DFT results

HSE06 run on cubic disilver oxide [Pn-3m], (111) slab, 10.9 Å thick film finished: computed E_gap = 1.45 eV; vs experiment: Ag2O (Pn-3m): optical gap = 1.34 eV (roughly, from a Tauc plot that assumes an indirect gap, at an unstated temperature, by diffuse reflectance, on a powder)
HSE06 run on scandium aluminum gallium nitride Sc3AlGa2N6 [C2/m] finished: computed E_gap = 1.48 eV
PBE+D3(BJ) run on CuScAsCl [R3m], free-standing 2D crystal, thickness of 3 layers finished: computed E_gap = 0.00 eV
PBEsol run on Al3As2Bi [I-4m2], (100) surface, 6.2 Å film finished: computed E_gap = 0.00 eV
PBE run on half-Heusler yttrium platinum bismuth, (110) slab, 11.9 Å thick film (remark: doubtful: the gap is so narrow that the bands may be crossed or inverted) finished: computed E_gap = 0.02 eV
PBEsol run on indium(II) sulfide [P63/mmc], free-standing 2D crystal, thickness of 3 layers finished: computed E_gap = 1.15 eV; vs experiment: bulk InS (orthorhombic, Pnnm): band gap = 1.9 eV
r2SCAN run on silicon ditelluride [I-42d] finished: computed E_gap = 1.03 eV
rVV10 run on GeSc2SeTe3 [Imm2], (010) slab, 8.8 Å thick film finished: computed E_gap = 0.51 eV
PW91 run on TaB2, (11-20) film, about 9 Å thick finished: computed E_gap = 0.00 eV
PBEsol run on zirconium(IV) selenide, free-standing 2D crystal finished: computed E_gap = 0.33 eV
PBE run on Ni-Cu-Al compound NiCuAl2 [P4/mmm] finished: computed E_gap = 0.00 eV
PBE run on MoSeTe, free-standing 2D crystal finished: computed E_gap = 1.41 eV